{"compound": "HfCu4Zn4", "space_group": "I4/mmm", "system": "(100) surface, 4.2 Å film", "method": "DFT-PBEsol", "remark": "doubtful", "density of states N(E) averaged over approximately E_F ± 0.2 eV [states/eV per atom]": 0.415}
{"compound": "KRbCdSiS4", "space_group": "I222", "method": "WC", "m_e* [m_0]": 0.34}
{"compound": "ReO3-type WO3", "system": "platinum replacing tungsten, 25% Pt", "method": "DFT-r2SCAN", "length of lattice vector a [Å]": 3.791, "mean distance between the dopant and its 6 nearest neighbours [Å]": 1.911, "ΔV/V (per-atom volumes) [%]": -0.426}
{"compound": "ilmenite-type NaMnCl3", "method": "DFT-HSE06", "mean atomic volume [Å³ per atom]": 23.8, "observed": "volume = 23.36 Å³/atom (diffraction)"}
{"compound": "In2GaAs2Sb(10-10) slab", "space_group": "P-3m1", "system": "13.6 Å film", "method": "PET-OMat-S (machine-learned potential)", "surface energy γ [J/m^2]": 0.42}
{"compound": "intermetallic La3ScZn4(110) slab", "space_group": "P4/mmm", "system": "4.9 Å film", "method": "HSE03", "work function φ [eV]": 3.00}
{"compound": "LuOH", "space_group": "R-3m", "method": "DFT-PBEsol", "mean atomic volume [Å³ per atom]": 11.5}
{"compound": "Cd3HgS2SeTe", "space_group": "Amm2", "method": "DFT-r2SCAN", "enthalpy of formation [eV per atom]": -0.56}